First-principles data

Ca3Ru2NiO9 [Cmcm, no. 63]
functional: PBE+U
E_form: -2.17 eV per atom

TaAsO [C2/m, no. 12]
functional: GGA-PBE
theoretical bandgap energy: 0.00 eV

TaReS2Te2 [P-6m2]
functional: MS2
remark: doubtful: it includes the strain energy of another functional's geometry
E_form: -0.49 eV per atom

ordered ZnS0.5Se0.5 [P3m1, no. 156]
functional: TPSS
E_form: -0.71 eV per atom

ZrSe2 (zirconium diselenide) [P-3m1, no. 164]
functional: HSE
remark: doubtful: the step to a band edge, which was taken from another method's bands, may not hold here
theoretical bandgap energy: 0.63 eV
experiment: band gap 1.18 eV

MgAlCH [P4/mmm, no. 123]
functional: PBE+D3
cell volume per atom: 9.8 Å^3/atom

Ni3Ga [Fm-3m, no. 225]
functional: GGA-PBEsol
mass density: 9.261 g cm⁻³
average nearest-neighbour interatomic distance: 2.428 Å
a: 5.607 Å
average distance from the Ni site to its 8 nearest neighbors: 2.428 Å

ScAl3O6 [P-3m1]
functional: rigid-ion Morse (force field)
cell volume per atom: 9.5 Å^3/atom

Ag3NbSe4 [Imm2]
functional: PET-OMAD-S (machine-learned potential)
bulk elastic modulus: 21 GPa

BeBrCl [Pbam], -3% uniaxial strain along [001], other dimensions held
functional: HSE06@PBE
theoretical bandgap energy: 6.82 eV

CdI2 (cadmium(II) iodide), nanosheet
functional: r²SCAN
conduction band minimum below the vacuum level: 3.77 eV

Sb2Ga2PAs3 [R3m, no. 160]
functional: GGA-PBEsol
cell volume per atom: 26.3 Å^3/atom

TiCo6Ge3Si3 [P3m1, no. 156], biaxially strained by -1% in the (0001) plane
functional: GGA-PBEsol
net magnetization: 0.02 μB/atom

BiSbSe3, nanosheet
functional: RPBE
conduction band minimum below the vacuum level: 4.98 eV

Li2Nb4O11 [C2/m], at 12 GPa
functional: PBE+D3(BJ)
a: 14.50 Å
length of lattice vector b: 3.716 Å
lattice constant c: 8.587 Å
mass density: 4.819 g cm⁻³
average nearest-neighbour interatomic distance: 1.817 Å
min. Nb–1NN distance: 1.722 Å

Li2TaNbO6 [R-3], -2% biaxial strain in the (0001) plane
functional: PBE0@PBE
remark: doubtful: the step to a band edge, which was taken from another method's bands, may not hold here
theoretical bandgap energy: 5.52 eV

CuGaW2O8 [P2, no. 3], biaxially strained by +1% in the (010) plane
functional: GGA-PBE
strain energy E_s: 1.569 meV/atom
mean in-plane stress (negative in compression): 2.498 GPa

LiIn [Fd-3m]
functional: GGA-PBE
a: 6.895 Å
mass density: 4.933 g cm⁻³
average nearest-neighbour interatomic distance: 2.986 Å
experiment: a = 6.8 Å (B32), density 5.158 g/cm³ (single crystal, 293 K)

CrOsO6 [P4/mbm], -0.5% biaxial strain in the (001) plane
functional: PET-OMat-S (machine-learned potential)
strain energy E_s: 0.269 meV/atom
mean in-plane stress (negative in compression): -0.663 GPa

MnNiSe2 [P-3m1, no. 164]
functional: r²SCAN
remark: doubtful
net magnetization: 0.75 μB/atom

Ru3PtTiSi5 [P4mm], on the lattice of Ru3PtNiSi5
functional: GGA-PBE
average nearest-neighbour interatomic distance: 2.525 Å
average distance from the Ti site to its 14 nearest neighbors: 2.798 Å

PbSi2N4 [Cc, no. 9]
functional: GGA-PBE
remark: without LO-TO splitting
ω_max(Γ): 986 1/cm

Ru2CoPtSi8 [R3m, no. 160]
functional: GGA-PBE
near-Fermi-level density of states (DOS, window half-width ≈ 0.4 eV): 0.365 states/eV per atom

delta-vanadium mononitride
functional: PET-MAD-S 1.6 (machine-learned potential)
remark: without LO-TO splitting
ω_max(Γ): 352 1/cm

IrSn2 [Fm-3m, no. 225]
functional: r²SCAN
bulk elastic modulus: 129 GPa

Pt2Ni2GeSi [P-6m2, no. 187]
functional: PET-OMat-S (machine-learned potential)
E_form: -0.37 eV per atom

diamond cubic tin, under 0.5 GPa
functional: GGA-PBE
remark: doubtful
enthalpy with the Pm-3m phase taken as zero: -64.06 meV/atom

KGaF4 (potassium tetrafluorogallate) [I-4m2, no. 119]
functional: GGA-PBE
Debye temperature (elastic): 204.7 K

TaNbCN [Cm, no. 8], under 1.5 GPa
functional: GGA-PBE
a: 7.731 Å
length of lattice vector b: 3.000 Å
lattice constant c: 5.195 Å
mass density: 11.13 g cm⁻³
average nearest-neighbour interatomic distance: 2.229 Å
min. Nb–1NN distance: 2.231 Å

Co3Pd2Ni3 [Pm, no. 6], biaxially strained by -2% in the (001) plane
functional: EAM (force field)
cell volume per atom: 11.9 Å^3/atom

Cs2AgYCl6 [Fm-3m, no. 225]
functional: GGA-PBE
cell volume per atom: 31.8 Å^3/atom

Sn3Ge2C [Imm2, no. 44]
functional: GGA-PBE
remark: doubtful: it includes the strain energy of another functional's geometry
E_form: 0.38 eV per atom